Computed values

1. monoclinic RuOsP4(110) [No. 10], film 7.5 angstroms in thickness: HSEsol+SOC (remark: doubtful: it includes the strain energy of another functional's geometry) surface energy σ 2.0 J/m²
2. MgP4 [P21/c]: PET-OMat-S (machine-learned potential) atomic volume 20 Å³/atom; vs observed: volume 19.46 Å³/atom (diffraction)
3. MgHg4STe4 [I-4m2], (100) surface, 6.8 Å film: PBEsol+D3 computed lowest direct bandgap 0.926 eV
4. cubic ZnRhRuV(110) [No. 216], film 6.3 angstroms in thickness: r²SCAN ⟨dNN⟩ 2.490 Å, separation of the film's two opposite outermost atomic planes 4.978 Å, minimum atomic pair distance r_min 2.437 Å
5. trigonal MnSbTe [No. 156], two-dimensional crystal, 2 monolayers: r2SCAN+rVV10 computed VBM–CBM gap 0.0 eV
6. hexagonal Mo3ZrHf2N6(10-10) [No. 189], film 13.2 angstroms in thickness: vdW-DF-C09 (remark: doubtful: it includes the strain energy of another functional's geometry) surface energy σ 2.7 J/m²
7. tetragonal Ti3Ge2 [No. 127], neutral antisite Ge on the Ti sublattice (GeTi) (4-fold site), 30-site supercell: optB86b-vdW density of states within about 0.4 eV of the Fermi energy 0.747 states/eV per atom
8. Nb2C [P-3m1], Bi substituting for Nb, 1 in 18: PBEsol substitutional energy 3.8 eV
9. monoclinic Pt2Pd2Fe [No. 8]: MACE-MPA-0 (machine-learned potential) formation energy from the elements -0.1 eV/atom
10. A15 SnV3, Mo at the vanadium position (Mo_V), dopant: Mo, 8.33%: BEEF-vdW density of states within about 0.4 eV of the Fermi energy 1.313 states/eV per atom
11. tetragonal Al2ZrSc9 [No. 123], Ga at the Al position (GaAl), on 1 of 4 sublattice sites: LDA (remark: doubtful: it includes the strain energy of another functional's geometry) substitutional energy -0.3 eV
12. trigonal Co2Fe(10-10) [No. 164], film 10.2 angstroms in thickness: EAM (force field) surface energy σ 2.1 J/m²
13. CaLa2CBi [P4/mmm], neutral Bi vacancy, 30-atom cell: SOGGA density of states within about 0.4 eV of the Fermi energy 0.687 states/eV per atom
14. tetragonal Al2Ni2PtRu [No. 99], neutral antisite Pt on the Al sublattice (PtAl) (8-fold site), 24-site supercell: PBEsol density of states within about 0.4 eV of the Fermi energy 0.864 states/eV per atom
15. monoclinic GaYI4 [No. 12], two-dimensional crystal, 3 monolayers: r2SCAN+rVV10 cleavage energy Ecl 0.2 J/m²
16. Ca3Pd2In3Ge [P31m], neutral In-on-Ca antisite, 27-atom cell, from the pure elements: MACE-MPA-0 (machine-learned potential) E_form 1.2 eV
17. β-MoMgO4: LDA (remark: doubtful: it includes the strain energy of another functional's geometry) formation energy from the elements -2.6 eV/atom; vs observed: formation enthalpy -2.384 eV/atom (298 K)
18. Sn2PtS6 [C2/m]: rev-vdW-DF2 formation energy from the elements -0.5 eV/atom
19. purple gold (Al2Au), Sn at the Au position (SnAu), dopant: Sn, 12.5%: rev-vdW-DF2 density of states within about 0.4 eV of the Fermi energy 0.250 states/eV per atom
20. orthorhombic Ni6Fe5Ge(001) [No. 71], film 5.2 angstroms in thickness: PBEsol+DMFT highest long-lived on-site d-electron moment in the paramagnetic (PM) phase 2.722 Bohr magnetons, maximum instantaneous local moment of a d shell 2.869 Bohr magnetons
21. InSbSe3, neutral Se vacancy (VSe) (next to 1 In and 2 Sb) in a sheet, 20-site supercell: r²SCAN ionisation energy 5.0 eV
22. cubic Fr2Se(110) [No. 225], film 6.0 angstroms in thickness: HSE06 EA 1.4 eV
23. tetragonal ZnHgMg2S4 [No. 121]: PBEsol lowest zone-center optical phonon frequency (negative if imaginary) 49.87 cm^-1
24. tetragonal ZnSr4Ba(110) [No. 123], film 8.5 angstroms in thickness: LDA E_vac − EF 1.3 eV
25. tetragonal NpAsS [No. 129], neutral antisite S on the As sublattice (SAs), 24-site supercell: r²SCAN (remark: doubtful) total magnetic moment per cell 28.92 Bohr magnetons
26. K2AuBr4 [P4/mmm]: PBEsol atomic volume 33 Å³/atom
27. VCu2S4, P at the S position (P_S) in a sheet, on 1 of 16 sublattice sites: BEEF-vdW (remark: doubtful) E_vac − EF 6.1 eV
28. triclinic Pb2NaLiBr5Cl [No. 1]: PET-OMat-S+D3(BJ) (machine-learned potential) formation energy from the elements -1.5 eV/atom
29. tetragonal TiSc2As3(110) [No. 139], film 10.6 angstroms in thickness: PBEsol surface energy σ 0.7 J/m²
30. monoclinic Ti2La2O7(110) [No. 12], film 17.3 angstroms in thickness: vdW-DF2 ionisation energy 6.5 eV
31. tetragonal Sc4Sb4Se3S [No. 107]: PBEsol atomic volume 22 Å³/atom
32. trigonal Ga3PAsSb [No. 156], Ge at the P position (GeP) (site 1 of 2), on 1 of 8 sublattice sites: r²SCAN cell length a 4.060 Å, cell length c 20.09 Å, average distance from the dopant site to its 4 nearest neighbors 2.425 Å, ΔV/V (per-atom volumes) 0.206 %